HSE06@PBE gives Li2 Nb1 O6 Ta1 (R3) a theoretical bandgap of 6.0 eV.
r2SCAN predicts that Li1 Mg1 P1 (P-62m) has a theoretical bandgap of 0.7 eV. When Li1 Mg1 P1 (F-43m) is measured, the optical gap is 2.43 eV (taken as a direct gap, at an unstated temperature).
PBEsol predicts that Nb1 Si2 Ti1 (Pmmm) (uniaxial strain ∥ [010]: +3%, transverse dimensions constant) has a density of states N(E) averaged over approximately EF ± 0.2 eV of 0.614 states/eV per atom and a mean magnitude of the group velocity on the Fermi surface of 4.461 10⁵ m/s.
r2SCAN predicts that W3Mo5N8 (P-6m2) (at 10 GPa) has an atomic volume of 10 A^3/atom.
r2SCAN+rVV10 gives O9 Pb3 Ti2 Zr1 (Cmm2) (under 2.5 GPa) an atomic volume of 13 A^3/atom.
PBEsol gives In2GaAlP4 (P-4m2) (+0.5% biaxial strain in the (001) plane) an electron effective mass m* of 0.12 m_e.
AM05 gives Ge7 Ni6 Pd2 Si1 (Pm) (-1% (001) biaxial strain) a theoretical bandgap of 0.0 eV.
PBE+D3(BJ) gives germanium disulfide (Pa-3) a heat of formation of -0.1 eV/atom. As measured, GeS2 (P21/c) has a formation enthalpy of -125 kJ/mol (at 298 K, by fluorine bomb calorimetry).
PBEsol predicts that HfZrN2 (Pmmn) (+2% biaxial strain in the (001) plane) has a theoretical bandgap of 0.0 eV.
GW (G0W0@PBEsol) predicts that half-Heusler TiPtGe (F-43m) has a theoretical bandgap of 1.3 eV.
r2SCAN+D3(BJ) gives As1 Ga2 In2 N3 (P3m1) (under 2 GPa) a cell parameter a of 3.201 Å, a lattice constant c of 14.11 Å, a mass density of 6.444 g/cc, an average nearest-neighbor distance of 2.068 Å, a shortest bond length from N to its first coordination sphere of 1.936 Å and a largest N–ligand distance in the first coordination shell of 2.160 Å.
LDA gives cubic perovskite BiAlO3 (Pm-3m) a theoretical minimum direct band gap of 1.927 eV.
PET-OMat-S (machine-learned potential) predicts that Al1 B3 P4 (P-43m) has an atomic volume of 14 A^3/atom.
mBJ predicts that Os1 Sb1 Se1 (P2_1/c) (+2.4% (001) biaxial strain) has a theoretical bandgap of 1.2 eV.
PET-MAD-S 1.6 (machine-learned potential) gives In2NP (P3m1) (remark: without LO-TO splitting) a highest-frequency Γ mode without LO–TO splitting of 501 cm^-1.
r2SCAN+SOC predicts that Au1 In1 Li1 Sn1 (F-43m) (remark: doubtful) has a mean magnitude of the group velocity on the Fermi surface of 8.808 10⁵ m/s.